L10 CoPt; PBEsol+SOC; magnetic moment 1.08 μB/atom [observed: net moment 1.2 μB/atom]